With PBE, we obtain for tetragonal calcium difluoride [P4_2/mnm] a calculated smallest valence-to-conduction band gap at the same k-point of 6.747 eV. Measurements on CaF2 (Fm-3m) find a smallest direct gap of 12.1 eV (far-UV reflectance).